Simulation summary

## MoSSe (P3m1, No. 156)
r2SCAN+D3(BJ) results
formation energy: -0.9 eV per atom

## Ti5Ir (C2/m, No. 12)
r2SCAN+D3(BJ)-ATM results
density of states within about 0.2 eV of the Fermi energy: 1.330 states/eV per atom

## CrPt6Cu (Fm-3m, No. 225)
DFT-PBEsol results
compression modulus: 262 GPa

## Ge (C2/m, No. 12)
GFN1-xTB (tight binding) results
mean atomic volume: 25 Å³ per atom
experimental value: Ge (Fd-3m): volume 22.63 Å³/atom (298 K, diffraction)

## AuAgF6 (P-3, No. 147)
SevenNet-l3i5+D3(BJ) (machine-learned potential) results
remark: doubtful: it relaxed to a cell whose proportions differ from the given one's by over 8%
mean atomic volume: 15 Å³ per atom

## MoVPt2Se8 (P2, No. 3)
DFT-PBEsol results
density of states within about 0.4 eV of the Fermi energy: 0.390 states/eV per atom
degree of spin polarisation around E_F: -10.74 %
highest spin magnetic moment among all atomic sites: 1.130 μB

## Ti3Mo5 (P4/mmm, No. 123), (110) plane strained biaxially by +2.4%, remaining dimensions unchanged
r2SCAN+SOC results
density of states within about 0.2 eV of the Fermi energy: 1.138 states/eV per atom
E_strained − E_unstrained: 22.34 meV per atom
mean biaxial stress (tension positive): 8.755 GPa

## Pt7Co4 (P-1, No. 2)
DFT-PBEsol results
formation energy: 0.0 eV per atom